Simulation summary

r2SCAN run on Zr3NbFe8 (R3m) finished: formation energy = -0.14 eV per atom
r2SCAN run on KNaB2O4 (R32) finished: formation energy = -2.42 eV per atom
r2SCAN run on Hg3(SCN)Cl2 (I4/mmm) finished: formation energy = -0.25 eV per atom
r2SCAN+rVV10 run on CaMgCu (Pnma) finished: formation energy = -0.09 eV per atom
r2SCAN+U run on NaCo2AuO4 (P-6m2) finished: formation energy = -1.19 eV per atom
r2SCAN run on AuAlSiSe4 (I-4) finished: formation energy = -0.55 eV per atom
HSE06 run on NaAcPo2 (P-3m1) finished: formation energy = -1.36 eV per atom
r2SCAN+rVV10 run on ZrGeTe3Se (Pmn21) finished: formation energy = -0.68 eV per atom
r2SCAN run on NaHgP (P63/mmc) finished: formation energy = -0.29 eV per atom
r2SCAN+rVV10 run on Ca2Sb (I4/mmm) finished: formation energy = -1.07 eV per atom
r2SCAN run on KNa2CuO2 (I4mm) finished: formation energy = -1.23 eV per atom
r2SCAN run on RbPdH3 (I4/mcm) finished: formation energy = -0.17 eV per atom
PBEsol run on NaLa2TaO6 (P21/c) finished: formation energy = -3.13 eV per atom
r2SCAN+rVV10 run on Rb4MgP2 (R-3m) finished: formation energy = -0.43 eV per atom
rev-vdW-DF2 run on AuSe6Cl2 (P-1) finished: formation energy = -0.12 eV per atom
r2SCAN+rVV10 run on Zn2(BO3)(OH) (P21) finished: formation energy = -1.85 eV per atom; vs lab value: formation enthalpy = -3030 kJ/mol for Zn4B2H2O8 (powder, solution calorimetry in hydrochloric acid)
PBEsol run on Ni2PdBe3 (P4/mmm) finished: formation energy = -0.52 eV per atom
r2SCAN+D4 run on WS4 (Cm) finished: formation energy = -0.51 eV per atom
r2SCAN run on NaCuH2 (I-42d) finished: formation energy = -0.13 eV per atom
r2SCAN+rVV10 run on LuCuO2 (R-3m) finished: formation energy = -2.60 eV per atom
r2SCAN+rVV10 run on KNaBiSbSe4 (C2) finished: formation energy = -0.79 eV per atom
r2SCAN+rVV10 run on RbB2F7 (P1) finished: formation energy = -3.17 eV per atom
LDA run on Rb2BeSiO4 (F-43m) finished: formation energy = -2.73 eV per atom
HSE06 run on Mg2Ti3B2O4 (P-6m2) finished: formation energy = -2.25 eV per atom
r2SCAN run on ThHfN2 (R-3m) finished: formation energy = -1.80 eV per atom
r2SCAN run on Li3TlP (P-3m1) finished: formation energy = -0.53 eV per atom
PBEsol run on CsIn2SnGe3Te2 (Amm2) finished: formation energy = -0.23 eV per atom
r2SCAN run on Ca3N2 (R-3c) finished: formation energy = -0.94 eV per atom; vs lab value: Ca3N2 (Ia-3): formation enthalpy = -431 kJ/mol, or -0.8934 eV/atom (single crystal, 298 K)
r2SCAN+rVV10 run on Ga2Te5 (I4/m) finished: formation energy = -0.29 eV per atom
PBE run on CrB-type VB (Cmcm) finished: formation energy = -0.86 eV per atom; vs lab value: formation enthalpy = -33.1 kcal/mol (298 K)
r2SCAN+rVV10 run on TlAlSe2 (I4/mcm) finished: formation energy = -0.88 eV per atom
r2SCAN run on RbAlSi2O6 (P21) finished: formation energy = -2.99 eV per atom